Computed values

Compound & Space group & Case & Method & Remark & Calculated E_g^dir [eV] & observed \\
\hline
periclase (magnesium oxide) & - & - & HSE03 & - & 5.870 & band gap = 7.8 eV (direct) \\
CdI2-type platinum diselenide & - & two-dimensional crystal, 2-layer-thick film & PBEsol & - & 0.752 & - \\
GeSiO4 & Cmmm & (010)-oriented surface, t_film = 12.3 Å & PBE+D3(BJ) & - & 2.241 & - \\
SrSnSe2 & R-3m & (11-20) surface, 6.6 Å film & PBE & doubtful: the gap is so narrow that the bands may be crossed or inverted & 0.087 & - \\
In2Ga2AlP5 & Cm & - & B3LYP & - & 2.465 & - \\
MgCd3SSe3 & R3m & (11-20) surface, 10.6 Å film & PBEsol & - & 1.566 & - \\
ZnHg2Te3 & Imm2 & - & HSE06 & - & 0.576 & - \\
Ga2TeS & R3m & - & PBEsol+D3 & - & 0.656 & - \\
SiO2 (silica) & - & film, in (0001) orientation,, roughly 13 Å in thickness, outermost O sites occupied by Se & HSE06@PBE & - & 3.623 & - \\
4H-SiC & P63mc & (10-10) surface, 5.4 Å film, hydrogen-capped & PBE & - & 3.165 & bulk SiC (3C, F-43m): smallest direct gap = 5.8 eV (X5v-X1c critical point transition, assigned with band calculation, reflectivity) \\
MgSiN2 (magnesium silicon nitride) & P3m1 & (11-20)-oriented surface, t_film = 10.8 Å & HSE06@PBE & - & 2.988 & MgSiN2 (Pna21): smallest direct gap = 6.35 eV (film, optical transmittance) \\
InSc2N3 & Immm & (010)-oriented surface, t_film = 6.9 Å & PBE & - & 1.366 & - \\
Al2GaP3 & Imm2 & (010)-oriented surface, t_film = 11.6 Å & HSE06@PBE & - & 2.517 & - \\
ZnAl2S4 (zinc thioaluminate) & R3m & - & PBE+D3(BJ) & - & 0.925 & - \\
GaCuAsBr & R3m & (11-20)-oriented surface, t_film = 8.1 Å & GLLB-SC & - & 2.636 & - \\
K3P & P63/mmc & (0001) surface, 20.3 Å film & HSE06@PBE & - & 0.887 & - \\
GeBi2Te4 & R-3m & - & HSE06 & - & 0.887 & band gap = 0.18 eV \\
BiAgBa & P6_3/mmc & (11-20)-oriented surface, t_film = 4.9 Å & r2SCAN & - & 1.012 & - \\
CuPt-ordered GaInSb2 & - & (11-20)-oriented surface, t_film = 4.5 Å & PBE & - & 1.311 & bulk Ga0.5In0.5Sb (alloy, F-43m): band gap = 0.43 eV \\
HfO2 (hafnium oxide) & P2_12_12 & (010)-oriented surface, t_film = 7.7 Å & HSE06@PBE & - & 3.519 & bulk HfO2 (monoclinic, P21/c): smallest direct gap = 5.61 eV (powder, 300 K, diffuse reflectance) \\
Hg2Cd3S4Se & R3m & - & PBE0 & - & 1.539 & - \\
Ga4InAs5 & I-4 & (100)-oriented surface, t_film = 13.7 Å & LDA & - & 0.816 & Ga0.8In0.2As (alloy, F-43m): band gap = 1.13 eV (film, 300 K, direct; epitaxial single crystal on (100) GaAs, n = 1e17-1e18 cm-3, electroreflectance) \\
MgCaGe & F-43m & (110)-oriented surface, t_film = 14.4 Å & HSE06@PBE & - & 1.204 & - \\
GaInPSb & R3m & (11-20)-oriented surface, t_film = 6.3 Å & PBEsol & doubtful: the gap is so narrow that the bands may be crossed or inverted & 0.201 & - \\
SnSiO4 & Cmmm & (010)-oriented surface, t_film = 9.7 Å & PBEsol & - & 1.375 & - \\
Ga4N3Cl3 & Cm & two-dimensional crystal, 1L & HSE06@PBE & - & 3.567 & - \\
Ga2TeSe & R3m & two-dimensional crystal, 4-layer-thick film & LDA & - & 0.344 & GaTe0.5Se0.5 (alloy, monoclinic, C2/m): band gap = 1.8 eV (nanostructure, photoluminescence) \\
alpha-silver gallium oxide & R-3m & (11-20)-oriented surface, t_film = 6.0 Å & r2SCAN & - & 1.212 & bulk AgGaO2 (β, cristobalite structure, Pna21): band gap = 2.18 eV \\
rhombohedral Sb2Te3 & R-3m & sheet, 2 layers & r2SCAN+D3(BJ) & - & 0.617 & - \\
SiSn & P63mc & (10-10) surface, 7.3 Å film, hydrogen-capped & HSE06@PBE & - & 1.561 & - \\
Mg2AsI & R3m & (11-20)-oriented surface, t_film = 11.0 Å & HSE06@PBE & - & 1.996 & - \\
wurtzite aluminum phosphide & P6_3mc & (10-10)-oriented surface, t_film = 13.4 Å & AM05 & - & 1.860 & bulk AlP (zincblende, F-43m): smallest direct gap = 3.62 eV (300 K, excitonic gap, photoluminescence) \\